Task: estimate the PBE result for Ba3Ti2SnO9 (#65) (uniaxially strained by +1.2% along [100]) (remark: doubtful).
Answer: m_h* (harmonic average over directions) 1.267 mₑ

Task: estimate the PBEsol result for Zr2SiN4 (#227).
Answer: mean atomic volume 12 Å^3/atom

Q: What does CHGNet 0.3.0+D3(BJ) (machine-learned potential) give for a nanosheet of WS2 (biaxial in-plane strain ε = +4%)?
A: The energy relative to the unstrained structure is 45.24 meV per atom and the mean in-plane 2D stress (positive = tensile) is 6.028 N/m.

Task: estimate the PET-OMat-S+D3(BJ) (machine-learned potential) result for chalcopyrite LiInS2.
Answer: mean atomic volume 22 Å^3/atom
In the lab, LiInS2 (Pna21) shows a volume of 22.43 Å³/atom (diffraction).

Q: What does PBEsol give for monoclinic Nb6C5?
A: The distance from carbon to the closest atom in its first coordination shell is 2.103 Å and the longest center-to-vertex distance in the C coordination polyhedron is 2.252 Å.

Q: What does PBE+D3(BJ) give for TiSSe (#156)?
A: The bulk modulus B_0 is 42 GPa.

Q: What does r2SCAN give for CoNiRuSi6 (#44) (remark: doubtful: it includes the strain energy of another functional's geometry)?
A: The formation enthalpy is -0.4 eV atom⁻¹.

Q: What does SevenNet-0 (machine-learned potential) give for CsMgBiH6 (#156)?
A: The frequency of the lowest Γ-point optical mode (negative values denote imaginary frequencies) is -239.6 cm^-1.

Task: estimate the PBE result for Al (#139).
Answer: mean atomic volume 17 Å^3/atom
As measured, Al (Fm-3m) has a volume of 16.41 Å³/atom (diffraction).

Task: estimate the PBE+D3(BJ) result for ordered GaTe0.5Se0.25S0.25 (#156).
Answer: m_h* (harmonic average over directions) 0.281 mₑ

Task: estimate the PBE+D3(BJ) result for CuIn2 (P-3m1) (at 1 GPa).
Answer: mean atomic volume 20 Å^3/atom

Q: What does PBEsol give for antiperovskite Mn3ZnC (spin-paired calculation)?
A: The D(E) averaged from about 0.4 eV below to about 0.4 eV above E_F is 1.629 states/eV per atom.